DFT results

Within PBEsol, rhombohedral perovskite potassium niobium oxide (biaxial ε∥ = -0.75%, (0001) plane) is found to have a lattice parameter a of 5.614 Å, a unit-cell parameter c of 6.979 Å, a density of 4.707 g/cm³, a ⟨dNN⟩ of 2.074 Å, a distance from oxygen to the closest atom in its first coordination shell of 1.903 Å and a longest O–neighbour distance in the first coordination sphere of 2.096 Å. In experiments on unstrained KNbO3 (perovskite type), the density is 4.62 g/cm³ (X-ray cell volume).
Within PBEsol, trigonal WZrC (space group P3m1) is found to have a lattice parameter a of 3.115 Å, a unit-cell parameter c of 5.039 Å, a density of 11.26 g/cm³ and a ⟨dNN⟩ of 2.178 Å.
hexagonal AuLuGe (space group P6_3mc) (at 12 GPa) was studied in PBEsol, where its lattice parameter a equals 4.285 Å, its unit-cell parameter c equals 6.699 Å, its density equals 13.86 g/cm³, its ⟨dNN⟩ equals 2.638 Å, its distance from lutetium to the closest atom in its first coordination shell equals 2.837 Å and its longest Lu–neighbour distance in the first coordination sphere equals 3.349 Å. Measurements on AuLuGe (P63mc) at ambient pressure find a = 4.378, c = 7.114 Å (X-ray diffraction).
trigonal AlBaSiH (space group P3m1) (uniaxially strained by -1.6% along [0001]) was studied in PBEsol, where its lattice parameter a equals 4.312 Å, its unit-cell parameter c equals 5.000 Å, its density equals 3.989 g/cm³, its ⟨dNN⟩ equals 2.140 Å, its distance from silicon to the closest atom in its first coordination shell equals 2.516 Å and its longest Si–neighbour distance in the first coordination sphere equals 2.516 Å. Experimentally, unstrained AlBaSiH (P3m1) has a = 4.309 Å (powder).